First-principles data

r2SCAN meta-GGA gives PtAl$_4$Ge$_5$ (platinum aluminum germanide) (space group R$\bar{3}$m) a mean atomic volume of 20.7 A^3/atom.
r2SCAN meta-GGA gives the (010) surface of Cs2NaInBi2 (space group Ibam) an ionization potential (IP) of 2.03 eV.
r2SCAN meta-GGA gives L12 TiPt$_3$ a mean atomic volume of 15.1 A^3/atom. Measurements on TiPt3 (Pm-3m) find a volume of 14.80 Å³/atom (diffraction).
optB86b-vdW predicts that Bi2Sb2Se3 (space group R-3m) has a net magnetization of 0.00 μB/atom.
r²SCAN+rVV10 predicts that Ga$_2$IrO$_5$ (gallium iridium oxide) (space group P2/m) (remark: the magnetic order is undecided) has a net magnetization of 0.00 μB/atom.
r²SCAN+rVV10 predicts that RuIrSe$_4$ (ruthenium iridium selenide) (space group Pmn2$_1$) has a mean atomic volume of 18.9 A^3/atom.
r2SCAN meta-GGA gives BaNi$_9$ intermetallic (space group P$\bar{3}$) a ρ of 7.35 g/cm^3, an energy relative to competing phases of 40 meV atom⁻¹, a cohesion energy of 4.36 eV atom⁻¹ and a density of states at the Fermi energy of 1.07 per eV per atom.
r2SCAN meta-GGA gives Co1 Ge1 S3 (space group C222$_1$) a bulk modulus K of 41 GPa.
r²SCAN+rVV10 predicts that a (10$\bar{1}$0) slab of KSnAs (potassium tin arsenide) (space group P6$_3$mc) has an E$_{surf}$ of 0.56 J/m2.
r2SCAN meta-GGA gives TiTaFe6 (space group R-3m) a maximum on-site magnetic moment of 2.67 μ_B, a saturation magnetic polarisation J$_s$ of 1.32 T and an abs((N_↑ − N_↓)/(N_↑ + N_↓)) at E$_F$ of 18 %.
r2SCAN meta-GGA predicts that CsCuHfS3 (space group Pnma) has a formation energy from the elements of -1.48 eV atom⁻¹.
r²SCAN+rVV10 predicts that PdCu$_2$Sb$_2$ (palladium copper antimonide) (space group P2$_1$/c) has a net magnetization of 0.00 μB/atom.
r²SCAN+rVV10 predicts that Ag2Zn3SiAs4 (space group P-3m1) has a formation energy from the elements of 0.12 eV atom⁻¹.
r²SCAN+rVV10 predicts that NiHfSe$_4$ (nickel hafnium selenide) (space group Pnma) has a ρ of 6.94 g/cm^3, an energy relative to competing phases of 151 meV atom⁻¹, a cohesion energy of 4.53 eV atom⁻¹ and a density of states at the Fermi energy of 0.23 per eV per atom.
r2SCAN meta-GGA gives Mn3Co6Ge2P (space group Cmcm) a mean atomic volume of 11.5 A^3/atom.
r2SCAN meta-GGA gives AlPO4 (space group P21/c) a shear modulus of 19 GPa and an elastic modulus (E) of 39 GPa. Experiment gives AlPO4 (α-quartz type, P3121) a shear modulus of 33.02 GPa (298 K, Hill average from single-crystal constants, ultrasonic pulse).
r2SCAN meta-GGA gives Ti$_3$NbGe$_2$ (titanium niobium germanide) (space group P$\bar{6}$2m) a ρ of 6.47 g/cm^3, an energy relative to competing phases of -4 meV atom⁻¹, a cohesion energy of 5.37 eV atom⁻¹ and a density of states at the Fermi energy of 0.34 per eV per atom.
r²SCAN+rVV10 gives As2 Ge3 Se3 (space group P2$_1$) a mean atomic volume of 25.8 A^3/atom.
r2SCAN meta-GGA gives B5 C2 (space group Cc) a net magnetization of 0.00 μB/atom.
r²SCAN+rVV10 gives TlGaSn7 (space group P-43m) a bulk modulus K of 43 GPa.
PBEsol+DMFT at 600 K, paramagnetic predicts that Cu$_4$Nb$_3$WO$_{12}$ (copper niobium tungsten oxide) (space group R$\bar{3}$) (double counting: following, bands: pbesol, kelvin: 600) has an energy gap from paramagnetic DMFT of 0.0 eV, a DMFT mass enhancement of 1.06, a DMFT Sommerfeld coefficient C$_{el}$/T per formula unit of 15.8 mJ/(mol K²), a maximum persistent local magnetic moment along one axis in the paramagnetic state (DMFT) of 0.07 μ_B and a maximum DMFT instantaneous local moment √⟨m_z²⟩ of 1.41 μ_B.
r²SCAN+U predicts that the (2-21) surface of CuNi9O10 (space group P-1) has an E$_{surf}$ of 1.07 J/m2.
GGA-PBEsol predicts that MoCo (space group P21/m) has a formation energy from the elements of 0.08 eV atom⁻¹.
r2SCAN meta-GGA gives a (100) slab of LuYCo$_2$C$_2$ (lutetium yttrium cobalt carbide) (space group P4$_2$/mcm) an E$_{surf}$ of 2.42 J/m2.
r2SCAN meta-GGA predicts that MoC$_2$ (molybdenum carbide) (space group P321) (no spin) has a ρ of 7.48 g/cm^3, a cohesion energy of 6.84 eV atom⁻¹ and a density of states at the Fermi energy of 0.20 per eV per atom.
r²SCAN+rVV10 predicts that GeV3OS4 (space group Amm2) has a maximum on-site magnetic moment of 1.98 μ_B, a saturation magnetic polarisation J$_s$ of 0.00 T, an abs((N_↑ − N_↓)/(N_↑ + N_↓)) at E$_F$ of 0.00 % and an energy by which FM order is favored over the best competing order of -232 meV per magnetic atom.
r2SCAN meta-GGA predicts that a Ba1 O8 P2 Si1(201) slab (space group C2/m) has an E$_{surf}$ of 0.82 J/m2.
r²SCAN+U predicts that MnFeSc$_2$O$_6$ (manganese iron scandium oxide) (space group R3m) has a formation energy from the elements of -2.85 eV atom⁻¹.
r2SCAN meta-GGA predicts that ordered Sc$_{0.75}$In$_{0.25}$N (space group P$\bar{3}$m1) has a ρ of 5.43 g/cm^3, an energy relative to competing phases of 51 meV atom⁻¹ and a cohesion energy of 5.81 eV atom⁻¹.
r²SCAN+U predicts that B2 Fe1 O6 Ti1 (space group C2/c) has a ρ of 4.33 g/cm^3 and an energy relative to competing phases of 114 meV atom⁻¹.
r2SCAN meta-GGA predicts that AcAg3Sc2O6 (space group P63/mcm) has a net magnetization of 0.00 μB/atom.
GGA-PBEsol predicts that VNiGe (vanadium nickel germanide) (space group Pnma) has a formation energy from the elements of -0.40 eV atom⁻¹.